Calculated properties

crystal; symmetry; case; functional; remark; result; observed
trigonal Au₃InSn₄; P3̄m1; ε_biax = -1.5% in the (112̄0) plane; LDA; -; "N(E) within ~0.4 eV of EF 0.405 states/eV per atom; elastic strain energy 2.063 meV atom⁻¹; avg. in-plane stress (+ = tension) -0.933 GPa"; -
hexagonal ordered YIn₀.₅Ga₀.₅O₃; P6̄m2; at 3 GPa; PBE; -; calculated electronic band gap 2.3 eV; -
TaNb2N3; P-6m2; -; PBE; -; "a-axis lattice constant 2.958 Å; cell length c 8.665 Å; D_calc 10.34 g cm⁻³; average distance from each atom to its closest neighbor 2.233 Å"; -
tetragonal Co₂MnNi₂Pt₂Ru; P4/mmm; -; PBEsol; doubtful: it includes the strain energy of another functional's geometry; ΔHf 0.0 eV/atom; -
tetragonal NbO₄W; I4̄m2; -; PBE; -; V/N 11 A^3/atom; -
NiCu2Zn; P4/mmm; -; r²SCAN; -; ΔHf -0.1 eV/atom; -
trigonal CdMn₂Te₃; P3m1; uniaxial ε_[0001] = +2%, ε⊥ = 0; HSE06; -; net magnetization 0.0 μ_B/atom; -
triclinic ordered MgSn₀.₂₅Ge₀.₂₅Si₀.₅N₂; P1; -; PBE; -; electron band mass 0.30 m_0; -
orthorhombic CoPW; Pnma; under +1.2% shear between [010] and [001]; PET-MAD-S 1.6 (machine-learned potential); -; "elastic strain energy 0.496 meV atom⁻¹; shear component of the stress tensor 1.125 GPa"; -
cubic ILiO₆Pb₂; Fm3̄m; ε_biax = +3% in the (111) plane; AM05; -; calculated electronic band gap 2.0 eV; -
ordered Hf₀.₅Zr₀.₅Si₀.₅Ge₀.₅Te₄; -; freestanding sheet; PBE; -; CBM depth below vacuum 4.0 eV; -
t-LaNbO₄; -; ε_biax = +2% in the (001) plane; PBE; -; V/N 15 A^3/atom; unstrained LaNbO4 (C2/c): volume 13.95 Å³/atom (diffraction)
Ba2ZrTiO6; P4/mmm; +3% biaxial strain in the (100) plane, other dimensions held; LDA; -; calculated electronic band gap 1.9 eV; unstrained Ba2ZrTiO6 (alloy, Pm-3m): band gap 3.3 eV (diffuse reflectance)
sphalerite-type CdTe; -; -; PBE0@PBE; -; calculated direct band gap 1.878 eV; band gap 1.5 eV (sphalerite, at Γ)
orthorhombic LiO₆TaTe; Imma; in the unit cell of LiBiTeO₆; HSE06@PBE; -; calculated electronic band gap 3.8 eV; -
HfC; P63mc; -1% biaxial strain in the (0001) plane; PBE; -; calculated electronic band gap 0.7 eV; -
rhombohedral AlInO₃; R32; uniaxial strain ∥ [11̄00]: +1.5%; HSE06@PBE; -; calculated electronic band gap 4.1 eV; -
S₄TaW; -; freestanding sheet; PBE; -; "average distance from each atom to its closest neighbor 2.436 Å; out-of-plane distance between the outermost atoms 3.138 Å; a-axis lattice constant 3.272 Å; unit-cell parameter b 5.685 Å; average distance from the Ta site to its 6 nearest neighbors 2.466 Å"; -
simple cubic As; -; -; r²SCAN; doubtful; average vF 16.43 10⁵ m/s; -
orthorhombic AuInO; Cmme; -; PBE; -; ΔHf -0.3 eV/atom; -
alpha-GeTe; R3m; -; SCAN; -; calculated direct band gap 0.552 eV; -
tetragonal InN₅Sc₂Y₂; I4mm; ε_biax = +2% in the (001) plane; PBEsol; -; "a-axis lattice constant 3.376 Å; cell length c 23.07 Å; D_calc 5.716 g cm⁻³; average distance from each atom to its closest neighbor 2.256 Å; maximum distance from N to its first-shell neighbors 2.454 Å; lattice strain Δd/d0 of the (001) planes -1.371 %"; -
Ag3YBr6; Fm-3m; on the lattice of Na3YBr6; PBEsol; doubtful: the gap is so narrow that the bands may be inverted; hole conductivity effective mass (directional harmonic mean) 0.613 m_0; -
trigonal Co₂Pd; P3̄m1; uniaxial ε_[0001] = +1.5%, ε⊥ = 0; PBEsol; -; net magnetization 1.3 μ_B/atom; -
FeGeO3; C2/c; -1.5% biaxial strain in the (001) plane; HSE03; -; maximum local spin moment 3.488 Bohr magnetons; -
MgInAlO4; R3m; +2% uniaxial strain along [1-100]; PBE; doubtful; hole conductivity effective mass (directional harmonic mean) 2.761 m_0; -
tetragonal Pb₂Pd; I4/mcm; at 0.5 GPa; PBE; -; calculated electronic band gap 0.0 eV; Pb2Pd (I4/mcm) at ambient pressure: band gap 0 eV (a metal, no gap)
hexagonal Nb₃Te₄; P6₃/m; -; PBE; -; N(E) within ~0.4 eV of EF 0.435 states/eV per atom; -
tetragonal NbScSn₄; I422; ε_biax = -0.75% in the (110) plane; PBEsol; -; "a-axis lattice constant 7.004 Å; cell length c 5.549 Å; D_calc 7.475 g cm⁻³; average distance from each atom to its closest neighbor 2.903 Å; shortest bond length from Sn to its first coordination sphere 2.959 Å; maximum distance from Sn to its first-shell neighbors 3.735 Å"; -
rhombohedral Al₂BiO₆Ti; R3; under +1.5% shear between [112̄0] and [11̄00]; PBEsol; -; "average distance from each atom to its closest neighbor 1.936 Å; shortest bond length from Bi to its first coordination sphere 2.275 Å; maximum distance from Bi to its first-shell neighbors 2.534 Å"; -
trigonal F₆Na₂V; P3̄1m; -; BLYP; -; net magnetization 0.1 μ_B/atom; -
tetragonal CaCdSe₈Te₂; I4̄; at 4 GPa; PBEsol; -; V/N 25 A^3/atom; -